Simulation summary

| compound | symmetry | system | lab value | theory | remark | highest optical phonon frequency at Γ [1/cm] |
|---|---|---|---|---|---|---|
| ordered In0.5Ga0.5P | P3m1 | +5.4% shear strain between [1-100] and [11-20] | unstrained In0.5Ga0.5P (alloy, F-43m): highest zone-centre phonon = 372 cm⁻¹ (infrared transmission) | RPBE | without LO-TO splitting | 334 |
| MoZrN2 | P-6m2 | - | - | MACE-MPA-0 (machine-learned potential) | without LO-TO splitting | 488 |
| Cd2MgPAs | P3m1 | +3.6% uniaxial strain along [11-20], other dimensions held | - | MACE-MPA-0 (machine-learned potential) | without LO-TO splitting | 196 |
| TiSiC2 | P63mc | -3% biaxial strain in the (0001) plane | - | DFT-PBEsol | without LO-TO splitting | 817 |
| Janus SnSSe | P3m1 | - | - | PET-OMat-S+D3(BJ) (machine-learned potential) | without LO-TO splitting | 308 |
| hexagonal-diamond Ge | P63/mmc | +3% shear strain between [1-100] and [0001] | unstrained Ge (4-layer polytype, P63/mmc): highest zone-centre phonon = 299 cm⁻¹ (powder, Raman) | Tersoff (force field) | without LO-TO splitting | 336 |
| TlAgSTe | P1 | - | - | PET-OMat-S (machine-learned potential) | without LO-TO splitting | 239 |
| YbMg2Bi2 | P-3m1 | -1.2% biaxial strain in the (0001) plane | - | SevenNet-0 (machine-learned potential) | without LO-TO splitting | 190 |
| AlIrRuTi | P4mm | -1% uniaxial strain along [110] | - | DFT-r2SCAN | without LO-TO splitting | 412 |
| NiSi | Pmmn | at 4 GPa | NiSi (Pnma): highest zone-centre phonon = 398 cm⁻¹ (film, Raman scattering at room temperature) | MACE-MPA-0 (machine-learned potential) | doubtful: it relaxed to a cell whose proportions differ from the given one's by over 8%; without LO-TO splitting | 356 |
| CuCa2O2Br2 | - | two-dimensional structure, +1.6% biaxial strain in its plane | - | DFT (LDA) | without LO-TO splitting | 622 |
| ZnCdAsBr | R3m | - | - | PBEsol+D3(BJ) | without LO-TO splitting | 251 |
| Cd6S3Te2Se | P31m | - | - | PET-OMAD-S (machine-learned potential) | without LO-TO splitting | 261 |
| rock-salt HfN | Fm-3m | - | - | DFT-r2SCAN | without LO-TO splitting | 499 |
| GaWPt2 | Fm-3m | - | - | DFT-PBEsol | without LO-TO splitting | 150 |
| Sn2LaRbO6 | P4/mmm | - | - | DFT-PBE | without LO-TO splitting | 678 |
| L12 Ni3Mn | - | - | - | MEAM (force field) | without LO-TO splitting | 318 |
| Mo2WSi6 | C222 | +2% uniaxial strain along [100], other dimensions held | - | PET-MAD-S 1.6 (machine-learned potential) | without LO-TO splitting | 411 |
| CoMnHf | Imma | - | - | SevenNet-0 (machine-learned potential) | not the ground state; without LO-TO splitting | 238 |
| Sc2GaLaO6 | R3 | - | - | MACE-MPA-0+D3(BJ) (machine-learned potential) | without LO-TO splitting | 657 |
| 2H-AgCoO2 | P63/mmc | - | - | PET-OMat-S (machine-learned potential) | without LO-TO splitting | 655 |
| ZnAu3 | Pm-3m | - | - | DFT-PBEsol | without LO-TO splitting | 153 |
| Hf2CsP2 | I4/mmm | - | - | DFT-PBE | without LO-TO splitting | 319 |
| wurtzite MgO | P63mc | +2.4% uniaxial strain along [0001], other dimensions held | unstrained MgO (rocksalt, Fm-3m): highest zone-centre phonon = 401 cm⁻¹ (powder, IR absorption) | rigid-ion Morse (force field) | without LO-TO splitting | 601 |
| Ti2PbBaO6 | I4mm | +1% biaxial strain in the (110) plane | - | DFT-PBE | without LO-TO splitting | 787 |
| TiCaO3 | Pm-3m | on the lattice of SrTiO3 | - | MACE-MPA-0 (machine-learned potential) | without LO-TO splitting | 515 |
| SnTeO4 | Cmmm | - | - | PET-OMat-S (machine-learned potential) | without LO-TO splitting | 605 |
| NbTiCP | R3m | - | - | PET-OMat-S (machine-learned potential) | without LO-TO splitting | 570 |
| MoW2N3 | P-6m2 | +1% biaxial strain in the (0001) plane | - | DFT-PBEsol | without LO-TO splitting | 490 |
| W2SSeTe2 | P3m1 | - | - | SevenNet-0+D3(BJ) (machine-learned potential) | without LO-TO splitting | 325 |
| ordered AlP0.75As0.25 | R3m | +1.5% shear strain between [0001] and [11-20] | - | DFT-PBE | without LO-TO splitting | 447 |
| tetragonal CsO2 | - | -2.4% biaxial strain in the (001) plane | unstrained CsO2 (I4/mmm): highest zone-centre phonon = 1134 cm⁻¹ (powder, 295 K, Raman) | PET-OMAD-S (machine-learned potential) | without LO-TO splitting | 1185 |